{"formula": "BiCrSiO5", "sg": "C2/c", "xc": "PBEsol", "formation energy per atom [eV/atom]": -2.06}
{"formula": "Co(OH)2", "sg": "P-3m1", "xc": "r2SCAN", "remark": "the magnetic order is undecided", "total magnetic moment per atom [μB/atom]": 0.00}
{"formula": "SnHgNa₂S₄", "sg": "I-4, no. 82", "xc": "r2SCAN", "calculated smallest direct gap [eV]": 2.02}
{"formula": "SbSICl₈", "sg": "C2/m, no. 12", "xc": "r²SCAN+D4", "formation energy per atom [eV/atom]": -0.57}
{"formula": "Mo₂UN₆", "sg": "Amm2, no. 38", "xc": "r2SCAN", "total magnetic moment per atom [μB/atom]": 0.00}
{"formula": "MnFe3Ge2", "sg": "P-3m1", "xc": "r²SCAN+rVV10", "formation energy per atom [eV/atom]": -0.01}
{"formula": "MgCu₂O₄", "sg": "I4₁/a, no. 88", "xc": "r2SCAN", "volume per atom [Å³ per atom]": 9.6}
{"formula": "Mn₂Bi₂Tl₃Cl₁₃", "sg": "P1, no. 1", "xc": "r2SCAN", "volume per atom [Å³ per atom]": 30.7}
{"formula": "Rh₂YGe₂", "sg": "I4/mmm, no. 139", "xc": "PBEsol, at 300 K with vibrations", "vibrationally corrected PBEsol equilibrium volume at 300 K [Å³ per atom]": 17.24, "experimental value": "volume = 17.18 Å³/atom (diffraction)"}
{"formula": "La3TiAu2Bi3", "sg": "P63/mcm", "xc": "r²SCAN+rVV10", "site magnetic moment (max.) [μB]": 1.01, "magnetization [T]": 0.00, "magnitude of the spin polarisation P at the Fermi energy [%]": 0.0, "energy by which FM order is favored over the best competing order [meV per magnetic atom]": -72}
{"formula": "EuBaCs₂I₆", "sg": "R3, no. 146", "xc": "PBE", "total magnetic moment per atom [μB/atom]": 0.70}
{"formula": "tetragonal Cu₃YBa₂O₆", "sg": "P4/mmm, no. 123", "xc": "r2SCAN", "volume per atom [Å³ per atom]": 14.7, "experimental value": "volume = 14.75 Å³/atom (diffraction)"}
{"formula": "W₂ScO₆", "sg": "P4₂/mnm, no. 136", "xc": "r2SCAN", "total magnetic moment per atom [μB/atom]": 0.00}
{"formula": "cobalt(III) oxyhydroxide", "sg": "Pca2₁, no. 29", "xc": "r²SCAN+rVV10", "formation energy per atom [eV/atom]": -1.28}
{"formula": "Rh₂TeBr₄Cl", "sg": "P-1, no. 2", "xc": "HSE06", "calculated smallest direct gap [eV]": 1.71}
{"formula": "LaRbSe₂", "sg": "R-3m, no. 166", "xc": "r²SCAN+rVV10", "formation energy per atom [eV/atom]": -2.09}
{"formula": "Sn₂Nb₃Ta₃", "sg": "R-3, no. 148", "xc": "PBE", "shear elastic modulus [GPa]": 20, "Young's modulus (Y) [GPa]": 58}
{"formula": "MnPdF6", "sg": "R-3", "xc": "PBE", "volume per atom [Å³ per atom]": 13.4}
{"formula": "Ca3YSb3", "sg": "C2", "xc": "r²SCAN+rVV10", "energy above the lowest-energy combination of other phases [meV atom⁻¹]": -24}
{"formula": "potassium hydrogen carbonate", "sg": "P1, no. 1", "xc": "PBE0", "calculated smallest direct gap [eV]": 7.57, "crystal density [g/cm3]": 1.98, "energy above the lowest-energy combination of other phases [meV atom⁻¹]": 19}
{"formula": "double perovskite TiNiLa₂O₆", "xc": "PBE", "formation energy per atom [eV/atom]": -2.83}
{"formula": "ScCrN2", "sg": "C2/m", "xc": "a test of r²SCAN+rVV10's magnetic order (no splitting calculated)", "average altermagnetic splitting ⟨ΔE⟩ from HSE06 [eV]": 0.000}
{"formula": "Cu₂NaRbO₄", "sg": "P2₁/m, no. 11", "xc": "r²SCAN+rVV10", "formation energy per atom [eV/atom]": -1.12}
{"formula": "NaBiAl2O6", "sg": "R3", "xc": "DD-r²SCANH with spin-orbit coupling", "calculated energy band gap [eV]": 3.90}